* AcInTe2 [I41/amd]: rev-vdW-DF2 formation energy -1.04 eV per atom
* triclinic Fe12 Li11 Mg1 S12 Se12 [P1]: r2SCAN+rVV10 formation energy -0.85 eV per atom
* CoPd5Si3 [Amm2]: r2SCAN meta-GGA (remark: the magnetic order is undecided) largest atomic moment 1.62 μB, magnetisation 0.00 T, size of the spin polarisation at Fermi level 0.00 %, lead of parallel spins over the best other order -3.5 meV per magnetic atom
* Ag3VO4 [Pmn21], (010) surface: r2SCAN meta-GGA ionization energy 5.73 eV
* triclinic Ag1 Ta2 Te6 Y1 [P-1]: r2SCAN+rVV10 largest atomic moment 0.22 μB, magnetisation 0.00 T, size of the spin polarisation at Fermi level 2 %
* monoclinic Ge1 Sn2 [C2/m], (110) facet: r2SCAN meta-GGA surface energy 0.76 J/m²
* tetragonal O5 Rh1 Ti1 Y1 [P4/nmm]: r2SCAN meta-GGA volume 12.2 Å³ per atom
* monoclinic Cl4 Mn3 Te2 [P2_1/c]: HSE06 hybrid DFT calculated least direct gap 1.36 eV
* CsVS2 [I4122]: r2SCAN+rVV10 largest atomic moment 1.69 μB, magnetisation 0.18 T, lead of parallel spins over the best other order 5 meV per magnetic atom
* Bi2TaO5 [P21/c]: r2SCAN+rVV10 volume 14.7 Å³ per atom
* FeGa3O6 [P-6m2]: HSE06 hybrid DFT calculated band gap 3.15 eV; vs experiment: Ga1.5Fe0.5O3 (alloy, C2/m): band gap 2.78 eV (film, doped, optical transmission)
* arsenopyrite-type RhP2: HSE06 hybrid DFT calculated least direct gap 1.16 eV, calculated band gap with spin-orbit coupling 0.86 eV; vs experiment: optical gap 1.0 eV (300 K, direct, approximate)
* In2V2Te5 [P-3m1]: r2SCAN+rVV10 density 5.87 g/cm³, energy above competing phases 3 meV/atom, cohesive energy 3.59 eV/atom, states at Fermi level 0.01 per eV per atom
* tetragonal Co1 La2 N2 [I4/mmm], double counting: fixed, bands: r2scan, kelvin: 600: r2SCAN+DMFT at 600 K with a fixed double counting magnetic ions' share of the states at the poorer edge of the gap by DMFT, taken as 0 if there is no gap or a wide band sets it 0.00 %
* monoclinic Al2 Ba1 O6 Zr1 [C2/c]: r2SCAN meta-GGA density 4.44 g/cm³, energy above competing phases 35 meV/atom, cohesive energy 6.62 eV/atom
* trigonal Cr7 Lu2 N9 [P-3m1]: HSE06 hybrid DFT Young's modulus in HSE06 455 GPa, shear modulus 190.6 GPa, bulk modulus in HSE06 249 GPa
* hexagonal Au1 Mn3 Zr2 [P6_3/mmc]: r2SCAN meta-GGA volume 17.6 Å³ per atom
* tetragonal O4 Ru1 Sb1 [I4_1md]: HSE06 hybrid DFT mean altermagnetic splitting in HSE06 0.083 eV
* monoclinic Co2 Mn5 S8 [Cm]: r2SCAN meta-GGA formation energy -0.81 eV per atom
* hexagonal Mn3 Nb2 Si1 [P6_3/mmc], double counting: fixed, bands: pbesol, kelvin: 600: PBEsol+DMFT at 600 K with a fixed double counting, paramagnetic paramagnet's gap by DMFT 0.0 eV, mass enhancement by DMFT 2.32, electronic heat capacity coefficient γ by DMFT, per formula unit 68.8 mJ/(mol K²), paramagnet's largest lasting local moment along one axis by DMFT 1.14 μB, largest instantaneous local moment along one axis by DMFT 2.28 μB
* NiPd2Au2 [C2/m], double counting: fixed, bands: r2scan, kelvin: 600: r2SCAN+DMFT at 600 K with a fixed double counting magnetic ions' share of the states at the poorer edge of the gap by DMFT, taken as 0 if there is no gap or a wide band sets it 0.00 %
* hexagonal Ge3 Hf3 Nb2 [P6_3/mcm]: the RPA on formation and cohesion (on r2SCAN's orbitals) formation energy by the RPA -0.69 eV per atom, cohesive energy by the RPA 6.26 eV per atom
* N1 Ti1: r2SCAN meta-GGA volume 9.5 Å³ per atom; vs experiment: volume 9.49 Å³/atom (diffraction)
* orthorhombic Ge1 O6 Ru2 [Cmmm]: r2SCAN meta-GGA volume 10.2 Å³ per atom